GLLB-SC gives silver gallium disulfide in P3m1 (uniaxial strain ∥ [11$\bar{2}$0]: -1.5%) a hole mass (harmonic mean over directions) of 0.725 m_e.
PBEsol gives Mg2LaTaO6 in R-3 (+1% uniaxial strain along [11-20]) a volume of 12.8 Å³ per atom.
TM gives MnN in I4/mmm a density of states within about 0.4 eV of the Fermi level of 0.400 states/eV per atom and a largest spin moment on one atom of 3.208 μB. As measured, MnN (theta-MnN, tetragonally distorted NaCl type, I4/mmm) has an ordered moment of 3.3 μB (for Mn, 300 K, neutron powder diffraction).
PET-OMAD-S (machine-learned potential) gives Ga$_4$AsTe$_3$ in Cmmm a bulk modulus of 60 GPa.